{"compound": "SiO₂", "system": "(001) film, about 8 Å thick, with tin in place of the outermost silicon", "method": "PBE", "ionization energy [eV]": 4.68}
{"compound": "FeRu₂Co₃Ni₆", "space_group": "No. 8", "method": "AM05", "density of states within about 0.4 eV of the Fermi energy [states/eV per atom]": 1.411, "spin polarisation near the Fermi level [%]": -30.42, "highest spin moment of any atom [μ_B]": 2.263}
{"compound": "Zr3Ta2C5", "space_group": "C2/m", "system": "neutral Zr vacancy (site 2 of 2), 30-atom cell, from the pure elements", "method": "PET-OMat-S (machine-learned potential)", "defect formation enthalpy ΔHf [eV]": 6.20}
{"compound": "ordered PdSe₁.₂₅S₀.₇₅", "space_group": "No. 146", "method": "PBE", "remark": "doubtful: the cell and its end members may not have kept one structure", "formation energy referenced to the Pa3̄ phases of PdSe₂ and PdS₂ [meV atom⁻¹]": 18.79}
{"compound": "Ru₂Rh", "space_group": "No. 63", "system": "(001)-oriented surface, 4.3 Å thick film", "method": "PBEsol", "vacuum work function [eV]": 5.19}
{"compound": "Cs₃CuO", "space_group": "No. 194", "method": "PBEsol", "relative permittivity εr (electronic contribution, averaged over directions)": 5.328}
{"compound": "güggenite (MgCu₂O₃)", "system": "(100)-oriented surface, 8.1 Å thick film", "method": "revPBE+D3(BJ)", "highest spin moment of any atom [μ_B]": 0.000}
{"compound": "normal spinel Mg2SnO4", "space_group": "Fd-3m", "system": "neutral Mg vacancy, 28-atom cell", "method": "PBEsol", "net spin magnetization integrated over the cell [μ_B]": 2, "highest spin moment of any atom [μ_B]": 0.298}
{"compound": "BN", "space_group": "P-6m2", "system": "sheet, 3 layers", "method": "r2SCAN", "CBM depth below vacuum [eV]": 1.03, "measured": "BN (cubic, F-43m): electron affinity = -0.3 eV"}
{"compound": "BeCl₂", "space_group": "No. 164", "system": "sheet, 3 ML", "method": "HSE06@PBE", "CBM depth below vacuum [eV]": 1.24}
{"compound": "Ag₃SBr", "space_group": "No. 146", "method": "r2SCAN", "lattice parameter a [Å]": 6.764, "c-axis lattice parameter [Å]": 8.466}
{"compound": "Zn₂CdSSe₂", "space_group": "No. 1", "method": "PBE", "remark": "doubtful: it includes the strain energy of another functional's geometry", "formation energy per atom [eV atom⁻¹]": -0.68}
{"compound": "L10 NiFe", "method": "PBEsol", "density of states within about 0.2 eV of the Fermi energy [states/eV per atom]": 0.626, "mean Fermi speed [10⁵ m/s]": 4.536, "spin polarisation near the Fermi level [%]": -27.62, "highest spin moment of any atom [μ_B]": 2.530, "measured": "NiFe (alloy, Fm-3m): ordered moment = 2.6 μB (for Fe, neutron diffuse scattering)"}
{"compound": "SiC₃", "space_group": "No. 9", "method": "LDA", "enthalpy of mixing ΔH_mix with respect to pure Ia3̄ silicon and Ia3̄ carbon [meV atom⁻¹]": 77.93}
{"compound": "ZnSiBi₂", "space_group": "No. 160", "method": "PBE", "lattice parameter a [Å]": 4.510, "c-axis lattice parameter [Å]": 21.76, "mass per unit volume [g cm⁻³]": 6.647, "mean NN distance [Å]": 2.716, "minimum atomic pair distance r_min [Å]": 2.672}
{"compound": "PdNiGeSi", "space_group": "No. 26", "system": "(010)-oriented surface, 18.2 Å thick film", "method": "PBEsol", "remark": "doubtful: it includes the strain energy of another functional's geometry", "specific surface energy [J/m2]": 1.77}